Computed values

We ran SCAN on half-Heusler BiPdY (space group No. 216) and found that its cell volume per atom is 24.6 Å³/atom.
We ran MACE-MPA-0 (machine-learned potential) on Lu2InGaO6 (space group P-6m2) and found that its cell volume per atom is 13.1 Å³/atom.
We ran GGA-PBEsol on BaS2 (space group No. 15) ((001) biaxial strain, ε = +1%) and found that its cell volume per atom is 28.5 Å³/atom. As measured, unstrained BaS2 (C2/c) has a volume of 29.04 Å³/atom (diffraction).
We ran PET-OMAD-S+D3(BJ) (machine-learned potential) on In3GaSe3S (space group P3m1) (-1.2% biaxial strain in the (0001) plane) and found that its cell volume per atom is 25.2 Å³/atom.
We ran PET-OMat-S (machine-learned potential) on CsNaCd8Bi6 (space group Pmmm) (-0.75% biaxial strain in the (001) plane) and found that its cell volume per atom is 33.4 Å³/atom.
We ran PET-OMat-S+D3(BJ) (machine-learned potential) on Ca2HN (space group No. 164) (uniaxial [0001] strain of -2%) and found that its cell volume per atom is 15.4 Å³/atom. Measurements on unstrained Ca2HN (Fd-3m) find a volume of 16.28 Å³/atom (293 K, diffraction).
When Cd5S2Se2Te (space group No. 119) ((100) biaxial strain, ε = +1.5%) is calculated with Stillinger-Weber (force field), the cell volume per atom is 28.2 Å³/atom.
When AlMn8Nb3 (space group No. 156) ((0001) biaxial strain, ε = -3%) is calculated with PET-OMat-S (machine-learned potential), the cell volume per atom is 12.5 Å³/atom.